When rock-salt MgSe (Fm-3m) is calculated with WC, the average electron effective mass is 0.29 m_e. When hexagonal lead monosulfide (PbS) (P6<sub>3</sub>/mmc, No. 194) is calculated with LDA, the average electron effective mass is 0.22 m_e. When PbS (Fm-3m) is measured, the electron mass is 0.1 m_e. We ran mBJ on NaN3 (R-3m) (+3% uniaxial strain along [0001], other dimensions held) and found that its average electron effective mass is 2.08 m_e. We ran MS2 on tetragonal germanium disulphide (I-42d, No. 122) and found that its average electron effective mass is 0.77 m_e. When anatase TiO2 (I41/amd) (at 5 GPa) is calculated with PBEsol, the average electron effective mass is 0.54 m_e. Experimentally, TiO2 (anatase, I41/amd) at ambient pressure has an electron mass of 1 m_e (single crystal). We ran PBEsol+D3+SOC on antifluorite dirubidium selenide (at 2 GPa) and found that its average electron effective mass is 0.31 m_e. We ran PBEsol on Cs3KF4 (Pm-3m) and found that its average electron effective mass is 0.44 m_e. When wurtzite zinc monosulfide (P6<sub>3</sub>mc, No. 186) is calculated with rev-vdW-DF2, the average electron effective mass is 0.18 m_e. In the lab, ZnS (P63mc) shows an electron mass of 0.28 m_e (experimental value quoted from Madelung's 1992 compilation). We ran PBEsol on cubic KLi<sub>2</sub>Sb (Fm-3m, No. 225) and found that its average electron effective mass is 0.47 m_e. When c-boron nitride (+2.4% uniaxial strain along [110], other dimensions held) is calculated with TPSS, the average electron effective mass is 0.38 m_e. We ran r²SCAN+rVV10 on rhombohedral ordered In<sub>0.5</sub>Al<sub>0.5</sub>N (R3m, No. 160) (+3% biaxial strain in the (0001) plane) and found that its average electron effective mass is 0.14 m_e. When hexagonal LiBaAs (P-6m2, No. 187) (at 1.5 GPa) is calculated with PBEsol, the average electron effective mass is 0.12 m_e.